First-principles data

crystal	symmetry	experiment	theory	volume [Å³ per atom]
HfRh6Ga	P4/mmm, tetragonal	-	PET-OMat-S (machine-learned potential)	14.8
Ca2Ag2Al	Immm, orthorhombic	-	SevenNet-0 (machine-learned potential)	24.5
Cu3Ga2Al	P4/mmm, tetragonal	-	PBEsol	13.2
Hf4CN2	I4/mmm, tetragonal	-	PET-OMat-S (machine-learned potential)	13.6
Sc4BiSb3	Cmmm, orthorhombic	-	MACE-MPA-0 (machine-learned potential)	26.0
MgNb2Ir3	P4/mmm, tetragonal	-	HSE06	15.5
CsRbCaH4	I4mm	-	PBEsol+D3(BJ)	20.3
Zn3Pb2SiP6	C2, monoclinic	-	HSE06	22.1
Li6BiSb	P4/mmm	-	MACE-MPA-0 (machine-learned potential)	18.3
Pd2NiAl3	P4/mmm, tetragonal	-	vdW-DF-C09	13.5
SrClBr	P4/nmm, tetragonal	-	PBEsol	30.1
Cs2TlCl5	I4mm, tetragonal	Cs2TlCl5 (Pnma): volume = 32.49 Å³/atom (diffraction)	AM05	38.9